{"formula": "anti-Ruddlesden-Popper Sr4P2O", "xc": "a fit to the RPA's screening (on r²SCAN's bands)", "inverse screening length [Å⁻¹]": 1.21}
{"formula": "tetragonal palladium oxide", "sg": "#131", "expt.": "highest zone-centre phonon 651 cm⁻¹ (single crystal, polarized Raman scattering)", "xc": "r2SCAN meta-GGA", "maximum phonon frequency ω_max at the Gamma point (no NAC) [cm-1]": 606}
{"formula": "Sr2FeH6", "sg": "#225", "xc": "r²SCANh", "volume per atom [A^3/atom]": 11.2}
{"formula": "Zn2Sn2As3N", "sg": "C2", "case": "(001) surface", "xc": "r2SCAN meta-GGA", "specific surface energy [J/m2]": 0.61}
{"formula": "BaSrMgSi2O7", "sg": "#4", "xc": "HSE06 hybrid DFT", "theoretical energy band gap [eV]": 6.30}
{"formula": "Ti8O13", "sg": "#148", "xc": "evGW0", "theoretical energy band gap [eV]": 0.57}
{"formula": "Ba3P14", "sg": "#14", "xc": "r2SCAN meta-GGA", "modulus of rigidity [GPa]": 13, "Young's modulus [GPa]": 33}
{"formula": "Zn4MnSe4S", "sg": "#44", "xc": "r2SCAN meta-GGA", "E_f [eV per atom]": -0.89}
{"formula": "Ag2MgGeS4", "sg": "#82", "xc": "HSE06 hybrid DFT", "theoretical energy band gap [eV]": 2.45}
{"formula": "Zr3Fe4Ge4", "sg": "Immm", "xc": "r2SCAN meta-GGA", "E_f [eV per atom]": -0.48}
{"formula": "barium platinate", "sg": "#186", "xc": "an optimally tuned hybrid (PBE-based, with a spin-orbit correction)", "theoretical lowest direct band gap minus fundamental band gap from the optimally tuned hybrid [eV]": 0.04}
{"formula": "Ag2HgSiSeS3", "sg": "Cm", "xc": "r2SCAN meta-GGA", "E_f [eV per atom]": -0.39}
{"formula": "AsTeBr", "sg": "C2/m", "xc": "r²SCAN+rVV10", "total magnetic moment per atom [μ_B/atom]": 0.00}
{"formula": "rubidium monofluorophosphate", "sg": "#62", "xc": "r2SCAN meta-GGA", "modulus of rigidity [GPa]": 12, "Young's modulus [GPa]": 31}
{"formula": "NaCu3F7", "sg": "#15", "xc": "r²SCAN+U", "bulk modulus K [GPa]": 73}
{"formula": "Si2BP", "sg": "I-42d", "xc": "r2SCAN meta-GGA", "volumetric mass density [g/cm3]": 2.67, "decomposition energy (negative if stable) [meV per atom]": 38, "cohesive energy E_c [eV per atom]": 4.93}
{"formula": "calcium phosphide", "sg": "#164", "expt.": "Ca3P2 (trigonal, R3m): density 2.51 g/cm³", "xc": "r2SCAN meta-GGA", "volumetric mass density [g/cm3]": 2.28, "decomposition energy (negative if stable) [meV per atom]": 16, "cohesive energy E_c [eV per atom]": 3.92}
{"formula": "(100)-oriented half-Heusler TiRhSb surface", "sg": "#216", "xc": "r2SCAN meta-GGA", "remark": "may be polar", "specific surface energy [J/m2]": 1.95}
{"formula": "orthorhombic ZnSnN2", "sg": "Pna21", "xc": "a photovoltaic cell's simulation (drift-diffusion, with HSE06's gap and AMSET on r²SCAN's bands)", "photovoltaic efficiency η under lamplight [%]": 17.9, "fill factor (FF) under the lamp [%]": 72, "I_sc per watt of incident lamp light [mA/W]": 459, "V_oc under lamp light [V]": 0.54}
{"formula": "ordered In0.75Ga0.25Sb", "sg": "#121", "xc": "r²SCAN+rVV10", "modulus of rigidity [GPa]": 25, "Young's modulus [GPa]": 64}
{"formula": "Ca3NiGe3", "sg": "#12", "xc": "r2SCAN meta-GGA", "E_f [eV per atom]": -0.68}
{"formula": "Sr2ZnMoO6", "sg": "#225", "case": "spin polarization neglected", "expt.": "Sr2ZnMoO6 (I4/m): volume 12.46 Å³/atom (diffraction)", "xc": "r2SCAN meta-GGA", "volume per atom [A^3/atom]": 12.5}
{"formula": "chalcopyrite cadmium tin phosphide", "expt.": "formation enthalpy -89.8 kJ/mol", "xc": "r2SCAN meta-GGA", "E_f [eV per atom]": -0.18}
{"formula": "MgFeGaO4", "sg": "#91", "case": "double counting: following, bands: pbesol, kelvin: 600", "xc": "PBEsol+DMFT at 600 K, paramagnetic", "E_g (DMFT, paramagnetic) [eV]": 3.9, "largest PM-state long-lived site magnetic moment along one axis calculated with DMFT [Bohr magnetons]": 4.72, "maximum instantaneous local moment along a single axis (DMFT) [Bohr magnetons]": 4.74}
{"formula": "Y3Cu2Ga", "sg": "P-3m1", "case": "(01-13) surface", "xc": "r2SCAN meta-GGA", "specific surface energy [J/m2]": 1.22}
{"formula": "Tm2Mn12InSn11", "sg": "#187", "xc": "r2SCAN meta-GGA", "bulk modulus K [GPa]": 61}
{"formula": "Li6Sn2O7", "sg": "P-1", "xc": "r2SCAN meta-GGA", "bulk modulus K [GPa]": 94}
{"formula": "Hf2Zr2O", "sg": "#147", "xc": "r2SCAN meta-GGA", "modulus of rigidity [GPa]": 66, "Young's modulus [GPa]": 171}
{"formula": "Fe5SiO8", "sg": "#160", "case": "species: O2", "xc": "r²SCAN+U", "energy liberated on incorporation of O2 [eV per molecule]": 4.91, "gravimetric O2 uptake in the first step [%]": 2.6}
{"formula": "TiCuGe", "sg": "#62", "xc": "r2SCAN meta-GGA", "modulus of rigidity [GPa]": 65, "Young's modulus [GPa]": 170}
{"formula": "GaAl(PO4)2", "sg": "C2", "xc": "r2SCAN meta-GGA", "volumetric mass density [g/cm3]": 2.78, "decomposition energy (negative if stable) [meV per atom]": 8, "cohesive energy E_c [eV per atom]": 5.57}
{"formula": "Ga2SiTe", "sg": "#115", "xc": "HSE06 hybrid DFT", "volume per atom [A^3/atom]": 25.9}